formula, symmetry, case, theory, remark, result, measured
rock salt RbH, Fm-3m, -, DFT-PBE, -, bulk modulus 11 GPa, "bulk modulus 10 GPa (powder, high-pressure X-ray diffraction)"
WTaSe3Te, P3m1, -1.6% uniaxial strain along [11-20], optB86b-vdW, -, volume 22.3 Å³/atom, -
In4Al2B2Sb3As5, Pm, -, PET-OMAD-S+D3(BJ) (machine-learned potential), -, transverse speed of sound in a polycrystal 2.286 km/s; elastic Debye temperature 264.0 K, -
W3S5Te, -, "two-dimensional crystal, ε_biax = +0.75% in plane", DFT-PBEsol, doubtful, ionization energy 5.18 eV, -
Co3RuSi4, R3, uniaxially strained by -4.5% along [1-100], DFT-PBEsol, doubtful, energy relative to the unstrained cell 22.98 meV/atom, -
PtZrS4, P2/m, applied [010]–[001] shear of +4.5%, PBE+D3(BJ), -, energy relative to the unstrained cell 4.485 meV/atom; shear stress 1.623 GPa, -
PbTiCSn, Pmm2, at 2 GPa, DFT-PBEsol, -, calculated band gap 0.00 eV, -
AuRbC2N2, R-3, "+1.6% biaxial strain in (0001), no Poisson relaxation", DFT-PBE, -, mean distance to the nearest neighbour 1.630 Å; shortest distance from Rb to its first shell of neighbours 3.096 Å; longest distance from Rb to its first shell of neighbours 3.151 Å, -
TiHfN, Cmmm, uniaxially strained by -0.5% along [100], DFT (r2SCAN), -, longest distance from N to its first shell of neighbours 2.219 Å; mean transverse strain 0.093 %, -
cubic diamond (C), -, -, hybrid DFT (HSE06), -, calculated band gap 5.39 eV, band gap 5.5 eV (diamond)
HScO2, Pa-3, -, PET-OMat-S+D3(BJ) (machine-learned potential), -, bulk modulus 172 GPa, "HScO2 (Pnma): bulk modulus 101 GPa (powder, in situ X-ray diffraction to 4.12 GPa)"
PdO2, P42/mnm, at 2 GPa, DFT-PBEsol, -, density of states within about 0.2 eV of the Fermi level 0.851 states/eV per atom, -